DFT results

DD-r2SCANH run on NaSr2InI2Br4 [P1, no. 1], under 0.5 GPa pressure finished: calculated minimum vertical band gap = 5.233 eV
HSE run on NaAgYInI6 [R3] finished: calculated minimum vertical band gap = 3.364 eV
HSE run on pyrite-type GeN2 [Pa-3, no. 205], +1% equibiaxial strain in (001) finished: calculated minimum vertical band gap = 4.155 eV
GGA-PBEsol run on Ca6HfO8 [Fm-3m] finished: calculated minimum vertical band gap = 4.052 eV
r²SCAN run on InB4N5 [Imm2] finished: calculated minimum vertical band gap = 2.646 eV
HSE06+D3(BJ) run on Sb2S2Se [R-3m, no. 166], under 3 GPa pressure finished: calculated minimum vertical band gap = 0.396 eV [measured: Sb2S2Se (alloy, Pnma): band gap = 1.42 eV (film, optical transmission)]
HSE run on BiAg2GaS4 [I-4, no. 82] finished: calculated minimum vertical band gap = 2.473 eV
HSE run on Al2B3P4As [R3m] finished: calculated minimum vertical band gap = 2.214 eV